1. ordered ZrS1.5Se0.5 (P3m1, No. 156): r2SCAN+rVV10 conduction-band effective mass 0.65 m₀
2. Zn3Mg4O7 (R-3m, No. 166), [0001] axis strained by +2.25%, remaining dimensions unchanged: GGA-PBEsol computed direct band gap 2.544 eV
3. Ba2ZrTiO6 (Fm-3m): r2SCAN0 computed direct band gap 4.898 eV
4. MoTaSe4 (P-6m2, No. 187): DFT-LDA electronic density of states near the Fermi level (within about 0.2 eV) 0.442 states/eV per atom
5. In3P2As (Pmm2, No. 25), +2% biaxial (001) strain at constant perpendicular cell length: GFN1-xTB (tight binding) strain energy 8.573 meV per atom, half-trace of the in-plane stress tensor (compression negative) 2.436 GPa
6. Y2O3 (P6/mmm, No. 191), relaxed from P321: MACE-MPA-0+D3(BJ) (machine-learned potential) energy difference ΔE with respect to the P-3m1 phase 210.9 meV per atom
7. SnZnSeTe (R3m, No. 160): GGA-PBE (remark: doubtful) lattice constant c 26.50 Å, average Zn-site bond length (6 nearest neighbors) 3.276 Å
8. GaN (P63/mmc): GW (G₀W₀@PBEsol) computed band gap Eg 2.4 eV; vs expt.: GaN (wurtzite, P63mc): band gap = 3.51 eV (2 K)
9. ordered In2S1.5Te1.5 (Cm, No. 8), -3% equibiaxial strain in (100): PBE+D3(BJ) length of lattice vector a 19.67 Å, lattice constant b 3.913 Å, lattice constant c 6.808 Å, density 5.998 g/cm^3, ⟨dNN⟩ 2.600 Å, shortest bond length from S to its first coordination sphere 2.442 Å
10. HfSiCSn (Pmm2), on the lattice of GeSiCSn: MS2 electronic density of states near the Fermi level (within about 0.2 eV) 0.752 states/eV per atom, mean Fermi velocity ⟨vF⟩ 3.153 10⁵ m/s
11. ordered GeSe0.5Te0.5, two-dimensional structure, +1.5% in-plane biaxial strain: HSE06@PBE ionisation energy 4.6 eV
12. InGaO3 (R3m, No. 160): r2SCAN meta-GGA conduction-band effective mass 0.16 m₀
13. CrTiS2 (P-3m1, No. 164): GGA-PBE mean Fermi velocity ⟨vF⟩ 2.891 10⁵ m/s, degree of spin polarisation around EF -10.66 %, highest spin magnetic moment among all atomic sites 3.046 Bohr magnetons
14. Zn2MgS3 (P3m1, No. 156): GW (G₀W₀@PBE) computed band gap Eg 3.6 eV
15. Ag2NiRu (R3m, No. 160): GGA-PBE electronic density of states near the Fermi level (within about 0.2 eV) 1.033 states/eV per atom, mean Fermi velocity ⟨vF⟩ 3.262 10⁵ m/s
16. CaCdHg6S8 (P-42m), at 8 GPa: GGA-PBE conduction-band effective mass 0.07 m₀
17. Ti2LuNaO6 (Amm2, No. 38), at 7.5 GPa: WC mean atomic volume 11 Å^3/atom
18. VTaCN (R3m, No. 160): SCAN (remark: doubtful: it includes the strain energy of another functional's geometry) heat of formation -0.8 eV/atom
19. MoS2, two-dimensional structure: HSE06 hybrid DFT electron affinity χ 4.2 eV
20. Pd6GeSi2 (P-6, No. 174): GGA-PBEsol heat of formation -0.7 eV/atom
21. Rh4CuZnO8 (F-43m, No. 216), -3.6% biaxial (111) strain at constant perpendicular cell length: PET-OMAD-S (machine-learned potential) strain energy 37.08 meV per atom, half-trace of the in-plane stress tensor (compression negative) -16.60 GPa
22. α-quartz BeF2 (P3121, No. 152): HSE06@PBE computed band gap Eg 10.7 eV
23. Nb2W2C3N (Fmm2): MACE-MPA-0 (machine-learned potential) mean atomic volume 11 Å^3/atom
24. ZrSi3C4 (R3m, No. 160): PET-OMAD-S+D3(BJ) (machine-learned potential) mean atomic volume 11 Å^3/atom
25. VAsO5 (Pmn21), -2.25% biaxial strain in the (001) plane, other dimensions held: PBE+D3(BJ) computed direct band gap 1.854 eV
26. wurtzite AlN (P63mc), +3.6% biaxial strain in the (0001) plane: rev-vdW-DF2 mean atomic volume 11 Å^3/atom; vs expt.: unstrained AlN (P63mc): volume = 10.43 Å³/atom (diffraction)
27. Hf2MgCaP4 (P4/mmm, No. 123), sheared by +4.5% between the [110] and [001] axes: r2SCAN meta-GGA electronic density of states near the Fermi level (within about 0.2 eV) 0.193 states/eV per atom, strain energy 6.322 meV per atom, shear stress τ 2.351 GPa
28. TiZrPb2O6 (P4/mmm, No. 123), optimization started from an orthorhombic Pmmm cell: r2SCAN meta-GGA density 8.066 g/cm^3, ⟨dNN⟩ 2.149 Å, length of lattice vector a 4.072 Å, lattice constant c 8.062 Å, min. NN distance for Pb 2.787 Å
29. ZnCoO2 (Cm, No. 8), -2% equibiaxial strain in (001): GGA-PBEsol d_max from O to its first coordination shell 1.981 Å, perpendicular strain ε⊥ along the (001) normal 3.171 %
30. SnSi3 (Fmm2), +3.6% shear strain between [100] and [001]: GGA-PBEsol lowest zone-centre optic mode frequency (negative when imaginary) 88.66 1/cm
31. Heusler FeCo2Si: DFT-LDA (remark: doubtful) lowest zone-centre optic mode frequency (negative when imaginary) 194.3 1/cm
32. AlScGa2O6 (R-3, No. 148): GGA-PBEsol hole eff. mass (directional harmonic avg.) 2.371 m₀, GH 100.0 GPa, Young's modulus (Voigt–Reuss–Hill average) 253.5 GPa, C11 382.6 GPa, C12 145.9 GPa